First-principles data

According to HSE06, a silicon-on-titanium substitution (Si_{Ti}) in δ′-dititanium nitride (1 of 20 replaced) has a substitution energy of 3.34 eV.

At the r2SCAN level, a copper-on-platinum substitution (Cu_{Pt}) in fluorite-type PtSn2 in Fm-3m (dopant: Cu, 25%) (remark: doubtful) shows a density of states within about 0.4 eV of the Fermi level of 0.364 states/eV per atom.

At the PBEsol level, Mg2InAsN4 in Pmn21 shows a bulk modulus of 139 GPa.

At the r2SCAN level, bismuth trifluoride in Cmcm shows a volume of 13.6 Å³ per atom. Experimentally, BiF3 (Fm-3m) has a volume of 12.09 Å³/atom (295 K, diffraction).

At the PBEsol level, a neutral Y interstitial in Y2Zn4GaAl3 in P-4m2 (30-atom cell, from the pure elements) shows a formation energy of 3.59 eV.

At the WC level, the Pt3Ni (1 1 0) surface in Pmmm (t_film = 8.8 Å) (remark: doubtful: it includes the strain energy of another functional's geometry) shows a surface energy of 1.85 J/m².

At the AM05 level, Cs2GeCl5I in I4mm shows a calculated band gap of 1.15 eV.

According to PBEsol, a ruthenium-on-tungsten substitution (Ru_{W}) in tungsten trioxide in P-421m (1 of 8 replaced) (remark: doubtful) has a net spin moment of the cell of 0.444 μB and a largest spin moment on one atom of 0.181 μB.

According to r²SCAN+D3(BJ), a tantalum-on-titanium substitution (Ta_{Ti}) in Ti2NbZn3 in P4/mmm (1 of 8 replaced) (remark: doubtful: it includes the strain energy of another functional's geometry) has a substitution energy of 0.39 eV.

At the PET-MAD-S 1.6+D3(BJ) (machine-learned potential) level, ordered K0.2Na0.8I in I4/mmm shows an elastic constant C44 of 7.59 GPa, a Poisson's ratio (Hill average) of 0.251, a longitudinal speed of sound in a polycrystal of 2.963 km/s, a transverse speed of sound in a polycrystal of 1.708 km/s and an elastic Debye temperature of 173.5 K.

At the r²SCAN+SOC level, a neutral nitrogen interstitial (N_{i}) in Mg2TaPd9 in P4/mmm (24-atom cell, chemical potentials of the pure elements) (remark: doubtful: it includes the strain energy of another functional's geometry) shows a formation energy of 1.03 eV.

At the LDA level, a tantalum-on-vanadium substitution (Ta_{V}) (site 1 of 2) in ordered WVS3.5Se0.5 in P1 (1 of 4 replaced) shows a density of states within about 0.4 eV of the Fermi level of 0.402 states/eV per atom, a spin polarisation near the Fermi level of -6.17 %, a net spin moment of the cell of 1.978 μB and a largest spin moment on one atom of 0.526 μB.

According to PBEsol, ZrTi3Mn2 in P4/mmm has a formation energy of -0.18 eV per atom.

According to PBEsol, a zinc-on-cadmium substitution (Zn_{Cd}) in YbCdGe in P31m (1 of 9 replaced) (remark: doubtful: two programs disagree under PBEsol) has a density of states within about 0.4 eV of the Fermi level of 3.247 states/eV per atom.

At the r²SCAN+rVV10 level, a lithium-on-copper substitution (Li_{Cu}) in TiCu3 in P63/mmc (1 of 18 replaced) shows a density of states within about 0.4 eV of the Fermi level of 0.821 states/eV per atom.

According to HSE12s, a neutral ruthenium-on-nickel antisite defect (Ru_{Ni}) in Y2RuNiGa4 in Amm2 (supercell of 32 atoms) has a density of states within about 0.4 eV of the Fermi level of 0.527 states/eV per atom.

At the r2SCAN level, a thallium-on-gallium substitution (Tl_{Ga}) (site 1 of 2) in InGa2Al3Sb6 in Pm (1 of 8 replaced) shows a lattice constant a of 6.241 Å, a lattice constant b of 4.413 Å, a lattice constant c of 13.26 Å, a mean distance from the doped site to its 4 nearest neighbours of 2.847 Å and a change in volume per atom of 1.037 %.

At the r2SCAN level, a silver-on-nickel substitution (Ag_{Ni}) in MgNi2 in Fd-3m (1 of 16 replaced) shows a density of states within about 0.4 eV of the Fermi level of 0.858 states/eV per atom.

At the mTASK level, MgCoCrS4 in Imma shows a largest spin moment on one atom of 3.337 μB.

According to LDA, a neutral nitrogen vacancy defect (Vac_{N}) (site 4 of 4) in ordered Y3Sc0.5Al0.5N4 in P2/m (32-atom cell, chemical potentials of the pure elements) (remark: doubtful: it includes the strain energy of another functional's geometry) has a formation energy of 3.90 eV.

According to r²SCAN+rVV10, the sodium nickel oxide (0 1 0) surface in P21/c (t_film = 4.5 Å) has a net magnetic moment of 0.25 μB per atom.

At the HSE06 level, the Co3In2O8 (1 1 0) surface in C2/m (t_film = 4.9 Å) (remark: doubtful: it includes the strain energy of another functional's geometry) shows a surface energy of 1.16 J/m².

At the LDA level, a neutral Cl vacancy (site 3 of 3) in TaCl4 in C2/m (40-atom cell) (remark: doubtful: the moment doesn't fit the electron count, so bands are partly filled on this k-mesh) shows a net spin moment of the cell of 0.850 μB and a largest spin moment on one atom of 0.268 μB.

According to r2SCAN, the CuGeAsSe (11-20) surface in R3m (t_film = 7.9 Å) has a mean distance to the nearest neighbour of 2.371 Å, a distance between the film's outermost nuclei of 6.704 Å and a shortest distance between two atoms of 2.317 Å.

According to r2SCAN, the CsScMnBr6 (11-20) surface in P312 (t_film = 13.6 Å) has a calculated band gap of 2.74 eV.

At the MACE-MPA-0 (machine-learned potential) level, Np2TaRh9 in P-3m1 shows a volume of 15.8 Å³ per atom.

At the r²SCAN+D3(BJ) level, a fluorine-on-oxygen substitution (F_{O}) (site 2 of 2) in Mg5VO6 in C2/m (1 of 18 replaced) shows a calculated widest gap near the Fermi level of 0.477 eV and a calculated gap between filled and empty levels of 0.477 eV.

At the HSE06 level, a rhenium-on-germanium substitution (Re_{Ge}) in cristobalite-like germanium diselenide in I-42d (1 of 10 replaced) (remark: doubtful) shows a calculated widest gap near the Fermi level of 1.214 eV. Measurements on undoped GeSe2 (amorphous, glass) find an optical gap of 2.24 eV (approximate).

According to HSE06, an indium-on-cadmium substitution (In_{Cd}) in ordered Mg0.25Cd0.5Zn0.25O in C2/m (1 of 8 replaced) has a substitution energy of 0.17 eV.

According to r²SCAN+D3(BJ), a neutral tantalum vacancy defect (Vac_{Ta}) (site 1 of 4) in Ta4MoSe10 in Cm (supercell of 45 atoms) has a density of states within about 0.4 eV of the Fermi level of 0.508 states/eV per atom.

At the PBEsol level, the (100) surface of Y2Ni2Ga in Immm (4.1 Å film) shows a calculated band gap of 0.00 eV.

According to PBEsol, a neutral chlorine vacancy defect (Vac_{Cl}) in Sr2CuO2Cl in R-3m (supercell of 24 atoms) has a net spin moment of the cell of 1 μB and a largest spin moment on one atom of 0.012 μB.